Compound	Symmetry	Case	experimental value	Functional	Remark	Result
Ge3Si3N8	Cc, #9	C substituting for N (CN) (site 5 of 8), 1 out of 16	-	DFT (LDA)	-	net spin magnetic moment per cell 1 μ_B; largest atomic spin magnetic moment 0.389 μ_B
full-Heusler TiRu2Al	-	(110) facet, 4.3-Å-thick slab	-	DFT (LDA)	-	electronic density of states near the Fermi level (within about 0.2 eV) 1.141 states/eV per atom
NaBiS2	Fdd2, #43	(100) facet, 10.2-Å-thick slab	NaBiS2 (alloy, Fm-3m): band gap = 1.4 eV (nanostructure, optical absorption)	HSE06@PBE	-	theoretical minimum vertical band gap 1.654 eV
Bi4Sb2Te9	-	neutral Bi-on-Te antisite (BiTe) (next to 3 Bi) in a sheet, calculated in a cell of 30 atoms	-	PBEsol+D3(BJ)	-	theoretical width of the largest electronic gap close to EF 0.606 eV; theoretical energy gap between occupied and unoccupied states 0.000 eV
Pb2SeTe	R-3m, #166	(11-20) facet, 8.9-Å-thick slab	-	revTPSS	-	electron affinity (EA) 3.74 eV
Zr3Al	Pm-3m, #221	(111) facet, 5.1-Å-thick slab	-	MACE-MPA-0 (machine-learned potential)	-	specific surface energy 1.51 J/m2
MgCdZnO3	Cm, #8	neutral O vacancy defect (VO) (next to 2 Cd, 1 Mg and 1 Zn), calculated in a cell of 36 atoms	-	DFT-PBEsol	-	theoretical width of the largest electronic gap close to EF 1.430 eV; theoretical energy gap between occupied and unoccupied states 1.430 eV
tetragonal GeO2	-	(110) facet, 12.5-Å-thick slab	bulk GeO2 (rutile, P42/mnm): band gap = 4.68 eV (10 K, optical absorption)	HSE06@PBE	-	theoretical minimum vertical band gap 3.249 eV
GeSiO4	P2_1, #4	N substituting for O (NO) (site 1 of 4), 1 out of 16	-	DFT-PBEsol	-	net spin magnetic moment per cell 1 μ_B; largest atomic spin magnetic moment 0.296 μ_B
GaAlAs2	-	slab model of the (11-20) surface, film thickness ~8 Å, {110}-oriented with respect to the parent cubic axes	-	DFT-PBEsol	-	cell parameter a 6.964 Å; b lattice parameter 6.968 Å; nearest-neighbor distance averaged over all atoms 2.438 Å; thickness d from the bottommost to the topmost atom 6.538 Å
MgPt2Al	P2_1, #4	(001) facet, 14.9-Å-thick slab	-	rev-vdW-DF2	-	electron work function 4.28 eV
Mn3Ir	P6_3/mmc, #194	(0001) facet, 8.1-Å-thick slab	-	DFT-r2SCAN	doubtful	electron work function 5.00 eV
Sb4Se3Te3	C2/m, #12	(010) facet, 8.3-Å-thick slab	-	PET-OMAD-S (machine-learned potential)	-	specific surface energy 0.30 J/m2
wurtzite ZnSe	P63mc	(10-10) surface, 13.8 Å film	-	DFT-PBEsol	-	nearest-neighbor distance averaged over all atoms 2.404 Å; film thickness (nucleus to nucleus) 11.90 Å; shortest interatomic distance 2.325 Å
CoSn2	I4/mcm	neutral Co vacancy, 24-atom cell, Sn-rich	-	PET-OMat-S (machine-learned potential)	-	E_f 0.29 eV
Cs4SnGeICl11	Cm, #8	-	-	r2SCAN+D3(BJ)-ATM	-	formation energy per atom -1.74 eV/atom
PbSnTe2	R-3m, #166	Tl substituting for Sn (TlSn), dopant: Tl, 14.3%	-	DFT-PBEsol	-	cell parameter a 4.503 Å; c lattice constant 22.08 Å; mean dopant-site bond length (CN = 6) 3.245 Å; change in cell volume per atom 0.087 %
In2Te5	I4/m, #87	(100) facet, 8.0-Å-thick slab	-	PBE+D3(BJ)	-	theoretical band gap Eg 1.22 eV
SnGe7	P-43m	-	-	RPBE	-	electronic density of states near the Fermi level (within about 0.4 eV) 0.068 states/eV per atom
Al3PAsSb	Cm, #8	neutral Al vacancy defect (VAl) (next to 1 As, 1 P and 2 Sb), 54-atom host supercell, chemical potentials taken from the elemental phases	-	PBE+D3(BJ)	doubtful: it includes the strain energy of another functional's geometry	E_f 2.70 eV
VCrBr5Cl	-	atomically thin sheet	-	DFT-PBEsol	doubtful: the gap is so narrow that the bands may be crossed or inverted	theoretical band gap Eg 0.04 eV
2H-SnS2	P-3m1, #164	-	smallest direct gap = 2.88 eV (CdI2 type, single crystal, forbidden direct transitions, optical absorption)	optB88-vdW	-	theoretical minimum vertical band gap 1.603 eV
InBP2	-	(11-20) film, about 7 Å thick (on the ordered crystal's own axes), with As for the outermost P	-	DFT-PBE	-	electron affinity (EA) 4.26 eV
rock-salt TiN	Fm-3m	(110) surface, 9.0 Å film	-	WC	doubtful: it includes the strain energy of another functional's geometry	specific surface energy 2.90 J/m2